Q: What does r²SCAN+rVV10 give for Zn2Sb6Te4Se5S2 in P-3m1?
A: The volume is 27.6 Å³ per atom.

Task: estimate the r2SCAN result for Sc5Mg2Hf2Ga4B16 in P-6m2.
Answer: density ρ 5.42 g cm⁻³, energy above the convex hull of competing phases 28 meV/atom, cohesive energy of the solid 5.77 eV per atom and electronic DOS g(EF) 0.22 per eV per atom

Task: estimate the r2SCAN result for Ba11As4Se5 in Cc.
Answer: density ρ 5.04 g cm⁻³ and cohesive energy of the solid 4.15 eV per atom

Task: estimate the r2SCAN result for a (101)-oriented surface of Zn3Li4S5 in I-4m2 (remark: may be polar).
Answer: surface formation energy 0.56 J/m²

Experiment gives Li2BaGeS4 (I-42m) a band gap of 3.66 eV (powder).
Task: estimate the HSE06 result for Li2BaGeS4 in I-42m.
Answer: calculated Eg (direct) 3.25 eV and calculated energy gap including spin-orbit interaction 3.25 eV

Q: What does r2SCAN give for Al4Co5Si6 in R-3m?
A: The volume is 13.3 Å³ per atom.

Task: estimate the DD-r²SCANH with spin-orbit coupling result for ZrCa2O4 in Pbam.
Answer: calculated band-gap energy 6.66 eV

Task: estimate the r2SCAN result for a (110)-oriented surface of Sc4MnMgSe8 in F-43m.
Answer: r²SCAN adsorption energy E_ads of molecularly adsorbed NH3 -1.29 eV